{"formula": "calcium thioaluminate", "sg": "R-3m", "case": "[1-100], [0001] shear strain component = +3%", "xc": "HSE06+D3", "calculated VBM–CBM gap [eV]": 2.78, "experiment": "unstrained CaAl2S4 (Fddd): band gap 4.83 eV (single crystal, 13 K, optical absorption)"}
{"formula": "RbHO", "sg": "Cmc2_1", "xc": "r²SCAN", "calculated VBM–CBM gap [eV]": 4.33}